With MACE-MPA-0+D3(BJ) (machine-learned potential), we obtain for a neutral zirconium-site vacancy in Ba2ZrTiO6 (space group Fm-3m) (40-atom cell, chemical potentials of the pure elements) an energy of formation of 14.85 eV.
Calculations on barium at the yttrium position (site 2 of 2) in Y2TaNbO8 (space group C2) (site fraction 1/4) with DFT-r2SCAN yield a total spin moment ms of the cell of 1 Bohr magnetons and a max. atomic spin moment ms of 0.152 Bohr magnetons.
Calculations on CoTiO3 (space group R-3) with CHGNet 0.3.0 (machine-learned potential) yield an average volume per atom of 10.6 Å³ per atom. In the lab, it shows a volume of 10.31 Å³/atom (diffraction).
With DFT-PBE, we obtain for a neutral arsenic-site vacancy in CuPt-ordered InP0.5As0.5 (28-site supercell) an average outward relaxation of the first-neighbor shell around the defect of -0.223 Å and a maximum displacement of a host atom from its unrelaxed position of 0.466 Å.
Calculations on WMoGe2Si2 (space group Cmmm) with DFT-PBE yield a lowest optical phonon frequency at Γ (imaginary shown as negative) of 153.1 1/cm.
Calculations on ordered W0.5Mo0.5O3 (space group Pmc21) with rev-vdW-DF2 yield an average volume per atom of 12.7 Å³ per atom.
Calculations on the (100) surface of Mg5ZnO6 (space group C2/m) (12.7 Å film) with PET-OMAD-S (machine-learned potential) yield a surface formation energy of 0.94 J m⁻².
Calculations on ordered InTe0.5Se0.5 (space group P3m1) with SevenNet-0+D3(BJ) (machine-learned potential) yield a bulk modulus K of 29 GPa.
With optB88-vdW, we obtain for WMo2S3Se3 (space group Cm) a reciprocal of the direction-averaged inverse hole effective mass of 0.745 m_e.
With PBE+D3(BJ), we obtain for Bi2Sb2Te3Se3 (space group Pm) an E_f of -0.24 eV atom⁻¹.
With DFT-PBE, we obtain for Nb substituting for Hf (site 1 of 2) in ZrHf3O8 (space group P-4m2) (1 in 6) an a-axis length of 4.012 Å, a cell length c of 10.57 Å, an average distance from the impurity site to the 6 nearest atoms of 2.066 Å and a lattice volume change on a per-atom basis of -0.557 %.
Calculations on Al substituting for Si (next to 2 Ge and 6 Pt) in Pt2GeSi (space group Pm) (25% Al) with DFT-PBEsol yield an a-axis length of 5.627 Å, a b-axis length of 7.334 Å, a cell length c of 6.034 Å, an average distance from the impurity site to the 8 nearest atoms of 2.668 Å and a lattice volume change on a per-atom basis of 0.109 %.